How well do first-principles methods describe CeNiAl (P-62m)?

### Lattice constant a
| source | value | notes |
|---|---|---|
| r2SCAN | 6.865 Å | calculated |
| measured | 6.98 Å | ZrNiAl type |
| measured | 6.976 Å | - |

### Lattice constant c
| source | value | notes |
|---|---|---|
| r2SCAN | 4.023 Å | calculated |
| measured | 4.021 Å | - |